TiPt6Sn [P4/mmm] / isotropic Eliashberg theory in r2SCAN / r2SCAN superconducting transition temperature from isotropic Eliashberg theory: 0.0 K
silver thioaluminate (AgAlS2) [R3m, rhombohedral] / HSE06 / calculated band gap: 2.73 eV [experimental value: AgAlS2 (chalcopyrite, I-42d): band gap = 3.13 eV]
(101) Ti2MoSi surface [Ama2, orthorhombic] / r²SCAN / γ_surf: 2.05 J/m2
LiBe3Al2 [P6_3/mmc, hexagonal] / PBEsol / net magnetic moment μ: 0.00 μ_B/atom
NaSr2Ta3O9 [P-3c1], (01-11) surface / r²SCAN / work function Φ: 2.76 eV
BiIn2GaO5 [P-6m2] / r²SCAN / polarization contrast in reflectance at 633 nm: 51 points / mean interband contribution to Im ε between 800 and 2500 nm: 1.4 / ⟨σ_abs⟩/V over the 700–1350 nm band for a small sphere in H₂O: 11.7 μm² per μm³ / ⟨σ_abs⟩/V over the 400–700 nm band for a small sphere in H₂O: 34.6 μm² per μm³
Pt2ThS4 [I4_1/a, tetragonal] / r2SCAN+D4 / enthalpy of formation: -1.25 eV/atom
LiGa6Si [Cmce, orthorhombic] / r2SCAN+rVV10 / K0: 61 GPa
IrPdIn2 [P4/mmm, tetragonal] / r²SCAN / enthalpy of formation: -0.36 eV/atom
HfZn [Pm-3m, cubic] / phonons alone in r2SCAN, at 300 K / electron MFP at 300 K from r²SCAN: 16.9 nm
boron nitride (BN) [F-43m, cubic] / r²SCAN / low-frequency dielectric constant: 6.9 [experimental value: static permittivity = 7.1 (300 K, infrared reflectivity)]
RbBa3O2 [Cmcm] / r2SCAN, for the best-conducting or the mean polarisation / Epl of the lowest plasmon mode (best-conducting or average polarization): 2.04 eV
ZrSnN2 [R3m] / r²SCAN / K0: 48 GPa
Y3O2Cl [P6_3/mmc, hexagonal] / r²SCAN / rms Fermi velocity: 3.45 10⁵ m/s / unscreened plasma frequency along a: 1.74 eV / plasma energy along the b direction: 1.74 eV / plasma energy along the c direction: 1.28 eV
2H-tungsten(IV) telluride / G₀W₀@r2SCAN / electron complexity factor (G0W0): 6.8 / G0W0 electron effective mass along the lightest direction: 0.42 m₀ / maximum eigenvalue of the G0W0 electron effective mass tensor: 0.67 m₀ / assured Nv*K* for electrons from one-shot GW: 5.6 / assured m*_DOS,e (G₀W₀): 1.52 m₀
Bi2CdSe4 [Fd-3m], (111) surface / r²SCAN (remark: may be polar) / γ_surf: 0.47 J/m2
Ti2FeNiSb2 [I-42d, tetragonal] / LAK / atomic volume: 18.1 Å^3/atom
wurtzite-derived Zn2PN3 / HSE06 / calculated minimum direct band gap: 4.97 eV / density: 5.38 g/cm3 / energy relative to competing phases: -177 meV/atom
CaY4ReIr2AlH24 [R3m], (0001) surface / r²SCAN (remark: may be polar) / γ_surf: 0.84 J/m2
Sc2SbSe [R-3m, rhombohedral] / r²SCAN / enthalpy of formation: -1.46 eV/atom
1T-zirconium(IV) telluride [P-3m1, trigonal] / r2SCAN+D4 / K0: 24 GPa
Re2SiO6 [P-31m, trigonal], temperature: 300, mass of: Si, mass: 72.6 / Boltzmann equation in r2SCAN, with Si's mass set to 72.6 / relative coherence contribution to the lattice thermal conductivity at 300 K (BTE, r2SCAN, one element's mass changed): 0.00 % / four-phonon scattering fraction for heat-carrying modes at 300 K from the Boltzmann transport equation with r2SCAN and an altered atomic mass for one element: 1.0 % / mean free path above which phonons carry half of the heat at 300 K (Boltzmann transport equation, r²SCAN, altered mass for one element): 135.5 nm / κL along a at 300 K (BTE, r2SCAN, one element's mass modified): 51.88 W/(m·K) / r2SCAN lattice thermal conductivity κ_lat in the b direction at 300 K from the Boltzmann transport equation with one element's mass altered: 51.88 W/(m·K) / c-axis lattice thermal conductivity at 300 K from the Boltzmann transport equation in r2SCAN with the atomic mass of one element altered: 44.27 W/(m·K)
Zr6PdAs2 [P-62m, hexagonal] / a learned potential, quasi-harmonic to first order, on a structure that the potential relaxed and DFT didn't / thermal expansion coefficient along the c axis at 300 K from a machine-learned potential: 13.3 ×10⁻⁶ K⁻¹
Cu3Mg2TaO6 [C2/m, monoclinic] / r2SCAN+U / K0: 132 GPa
PbThMo10Re2Se4S12 [P-1, triclinic] / r²SCAN / enthalpy of formation: -0.88 eV/atom
Ni4Al3Si5 [P-43m, cubic] / r²SCAN / net magnetic moment μ: 0.00 μ_B/atom
TiW2C3 [P-3m1, trigonal] / r²SCAN / K0: 339 GPa
(111) fcc metallic silver surface / r²SCAN / work function Φ: 4.41 eV [experimental value: work function = 4.46 eV ((111) face)]
AlTa2O6 [P4_2/mnm, tetragonal] / r2SCAN, with HSE06's ε∞ / max. Gamma-point phonon frequency (incl. LO/TO splitting): 844 1/cm / maximum refractive index n over all polarization directions: 2.94
Nb3W [P4/mmm], (001) surface / r²SCAN / γ_surf: 2.50 J/m2
Ba4Bi3SiO12 [R-3, rhombohedral] / r²SCAN / atomic volume: 14.9 Å^3/atom
hafnium pentatelluride (HfTe5) [Pmmn, orthorhombic] / HSE06 with spin-orbit coupling / HSE06 band gap including spin–orbit coupling: 0.00 eV / HSE06 topologically non-trivial gap: 0.00 eV